formula; symmetry; case; theory; remark; result; observed
ordered Ga0.875Al0.125P; P3m1, no. 156; -2% isotropic strain within the (0001) plane; GFN1-xTB (tight binding); -; V/N 21.7 Å³/atom; -
Ge3SSeTe; Cm; -; PET-OMAD-S (machine-learned potential); -; V/N 23.1 Å³/atom; -
Al4 Ga1 In1 Sb6; P3m1, no. 156; -; RPBE; doubtful: the gap is so narrow that the bands may be inverted; directional harmonic mean hole mass ⟨1/mh*⟩⁻¹ 0.113 m₀; -
Cd1 Hg2 Te5 Zn2; Imm2, no. 44; +1.5% axial strain in the [100] direction; r2SCANh; -; calculated lowest direct bandgap 1.035 eV; -
Si4GeSn3; Cm; -; vdW-DF-cx; -; calculated E_gap 0.00 eV; -
Fe1 O6 Ru1 Sc2; Pmm2, no. 25; -; PET-OMat-S (machine-learned potential); doubtful: it relaxed to a cell whose proportions differ from the given one's by over 8%; V/N 14.0 Å³/atom; -
N1 Si1 Ta1 Zr1; R3m, no. 160; -; r2SCAN; -; formation energy from the elements -0.82 eV/atom; -
zinc-blende ZnSe; -; -; GW (G₀W₀@PBE); -; calculated E_gap 2.37 eV; band gap = 2.58 eV (298 K, direct)
Al1 Bi1 La2 O6; P4/mmm, no. 123; -; PBEsol; -; formation energy from the elements -2.46 eV/atom; -
Ni3 O7 Sb2; Cmc21, no. 36; -; r2SCAN; -; highest spin magnetic moment among all atomic sites 1.650 μB; -
O8 Ti3 V1; Cm, no. 8; +2% isotropic strain within the (001) plane; PBEsol; -; V/N 11.9 Å³/atom; -
Ba1 Ca2 F6; P-3m1, no. 164; at the lattice parameters of SrCa2F6; PBEsol; -; "average distance from each atom to its closest neighbor 2.303 Å; mean distance d_avg of the 8 nearest atoms from the Ba site 2.532 Å"; -
Fe1 Ni1 O6 Sr2; P4/mmm, no. 123; -; PBE; -; formation energy from the elements -1.76 eV/atom; -
S1 Se1 Sn4 Te2; Pm, no. 6; -; r2SCAN+rVV10; doubtful; electron effective mass m* 0.21 m₀; -
Cu3 Ni1; Pm-3m, no. 221; -; SCAN; doubtful; avg. Fermi velocity vF 5.007 10⁵ m/s; -
Al1 N6 Sc2 Y3; Cm, no. 8; +1.6% isotropic strain within the (100) plane; r2SCAN; -; V/N 12.9 Å³/atom; -
ordered Mg0.5Zn0.5O; P3m1, no. 156; P3m1 ordering, 33% unlike pairs; PBEsol+D3(BJ); -; calculated E_gap 1.47 eV; Mg0.5Zn0.5O (alloy, P63mc): band gap = 4.5 eV (film)
Ba3 Nb1 Se9 Sr1 Ta1; P3m1, no. 156; -; PBEsol; -; "ρ 5.388 g/cm3; average distance from each atom to its closest neighbor 2.702 Å; cell parameter a 7.169 Å; c-axis length 10.28 Å; mean distance between the Se site and its first-shell neighbors 2.571 Å"; -
H-phase Ti2AlN; -; -3% isotropic strain within the (0001) plane; PBEsol; -; V/N 12.3 Å³/atom; -
ordered Sn0.2Si0.8C; I-4, no. 82; -; PBEsol; -; calculated lowest direct bandgap 2.061 eV; -
Ni1 Rb2 Te2; Immm, no. 71; -; PBE; -; distance from Rb to its farthest first-shell neighbor 4.675 Å; -
Ag1 Au1 Pd2; Pmm2, no. 25; -; SevenNet-0 (machine-learned potential); -; K0 126 GPa; -
Si2N2O; Cmc21; +2% biaxial strain in the (001) plane; MACE-MPA-0 (machine-learned potential); -; frequency of the lowest Γ-point optical mode (negative values denote imaginary frequencies) 174.0 cm⁻¹; -
EuNiPdAl9; P-6m2; -; SevenNet-l3i5 (machine-learned potential); -; V/N 18.2 Å³/atom; -
MoSe2; -; sheet; WC; -; calculated lowest direct bandgap 1.634 eV; -
ordered Zr0.25Ti0.75N; Pm-3m, no. 221; -; PBEsol; -; V/N 10.0 Å³/atom; -
Mg4SnN4; P-43m; -; GW (G₀W₀@PBE); -; calculated lowest direct bandgap 1.275 eV; -
ordered SnS0.5Se0.5; R-3m, no. 166; R-3m ordering, 38% unlike pairs; PET-OMAD-S (machine-learned potential); -; E_rel (reference: R-3m ordering, 12% unlike pairs) 0.213 meV per atom; -
SnSc2Te4; R-3m; on the lattice of GeSc2Te4; rVV10; -; K0 45 GPa; -
LiBSe2; P3m1; -; MACE-MPA-0 (machine-learned potential); without LO-TO splitting; highest optical phonon frequency at Γ 655 cm⁻¹; -
Co2NiAl4; Cm; -; PBEsol; -; V/N 12.1 Å³/atom; -
Ge3Si7; Cm; -; HSE06@PBE; -; calculated lowest direct bandgap 1.386 eV; -